DFT results

compound  symmetry  system  theory  remark  result  expt.
rock-salt BaS  -  point defect V$_\text{S}^{×}$, simulation box of 32 atoms  DFT (PBEsol)  -  mean outward relaxation of the nearest neighbours around the defect 0.073 Å; maximum change in position of a host atom 0.073 Å  -
VPBr  P3m1  two-dimensional crystal, layer count 3  optB88-vdW  doubtful  vacuum work function 5.11 eV  -
InSc$_{5}$N$_{6}$  P-3m1  point defect Si$_\text{In}$, 1 of 4 replaced  MACE-MPA-0 (machine-learned potential)  -  substitution energy -1.12 eV  -
Ga$_{2}$InSc$_{2}$N$_{5}$  Imm2  -  SevenNet-0 (machine-learned potential)  -  ΔH$_{f}$ -0.73 eV/atom  -
Ag  Fm-3m  (111) surface, 21.5 Å film  DFT (PBEsol)  -  vacuum work function 4.57 eV  work function = 4.5 eV (single crystal, (111) face, 298 K, UPS secondary electron cutoff)
Ge4STe3  Pm  -  rVV10  -  compression modulus 33 GPa  -
orthorhombic tridymite (SiO$_{2}$)  C222$_{1}$  (110) facet, t$_{film}$ = 13.0 Å  HSE06@PBE  -  calculated minimum vertical band gap 3.690 eV  bulk SiO2 (P42/mnm): optical gap = 8.75 eV (single crystal, 290 K, optical absorption threshold)
Al$_{2}$Ga$_{4}$P$_{5}$N  C2  point defect Pb$_\text{Al}$, 1 of 6 replaced  rev-vdW-DF2  doubtful: it includes the strain energy of another functional's geometry  substitution energy 3.02 eV  -
Ir$_{2}$MoZrSi$_{2}$  Pmn2$_{1}$  point defect Ni$_\text{Ir}$ (site 1 of 2), 1 of 8 replaced  DFT (PBEsol)  -  D(E) averaged from about 0.4 eV below to about 0.4 eV above E$_{F}$ 0.528 states/eV per atom  -
In₃TeSeS  Cm  two-dimensional (2D) nanosheet, 1L  PBE+D3(BJ)  -  cleaving energy 0.28 J m-2  -
body-centered cubic Ta  -  -  optB86b-vdW  -  D(E) averaged from about 0.4 eV below to about 0.4 eV above E$_{F}$ 1.297 states/eV per atom  -
InAgMg$_{6}$  P4/mmm  -  MACE-MPA-0 (machine-learned potential)  -  cell volume per atom 21.5 Å³/atom  -